r2SCAN run on SnHfO4 (space group #113), [110] axis strained uniaxially by +1.5% finished: directional harmonic mean hole mass ⟨1/mh*⟩⁻¹ = 1.719 m0, strain energy = 3.036 meV/atom, uniaxial tensile stress (negative in compression) = 5.548 GPa
SCAN run on rhenium ditelluride (space group #160) (remark: doubtful: it includes the strain energy of another functional's geometry) finished: ΔHf = 0.20 eV atom⁻¹
GFN1-xTB (tight binding) run on fcc Ir (space group Fm-3m) finished: volume = 15.2 Å3/atom [measured: volume = 14.15 Å³/atom (diffraction)]
PBEsol run on MnFe3Ni3Co (space group #25), at 3 GPa finished: largest Co–ligand distance in the first coordination shell = 2.818 Å, volumetric strain = -1.593 %
PET-MAD-S 1.6 (machine-learned potential) run on NbVO5 (space group #8), biaxial ε∥ = -1.2%, (001) plane finished: strain energy = 3.514 meV/atom, mean in-plane stress σ∥ (positive = tensile) = -3.499 GPa
HSE06@PBE run on cubic potassium niobate, +2.25% biaxial strain parallel to (001), zero out-of-plane strain (remark: doubtful: a single step from semilocal orbitals may not be sound here) finished: theoretical direct band gap = 3.938 eV
PBE run on gamma-tellurium dioxide, uniaxially strained by +2.4% along [100], zero transverse strain finished: theoretical direct band gap = 3.135 eV [measured: unstrained TeO2 (alpha-TeO2 (paratellurite), P41212): smallest direct gap = 3.79 eV (powder, diffuse reflectance spectroscopy)]
rev-vdW-DF2 run on SnMgS2 (space group P4mm) finished: average electron effective mass = 0.35 m0
PBEsol run on YHg (space group #221), in the unit cell of YZn finished: second-order elastic constant C44 = 55.99 GPa, isotropically averaged Drude plasma energy = 4.884 eV, direction-averaged ρλ = 9.784 10⁻¹⁶ Ω m², νH = 0.378, longitudinal sound velocity vl (polycrystalline) = 3.890 km s⁻¹, speed of sound (shear waves, polycrystal) = 1.724 km s⁻¹
B3LYP run on CdHgSe2 (space group #115), at 2 GPa finished: theoretical VBM–CBM gap = 1.09 eV
PBEsol run on Ti3SiO8 (space group #65) (remark: doubtful) finished: theoretical VBM–CBM gap = 1.53 eV
PBEsol run on MnBi2Te4, nanosheet, ε_biax = +6% in plane finished: ionization potential (IP) = 5.05 eV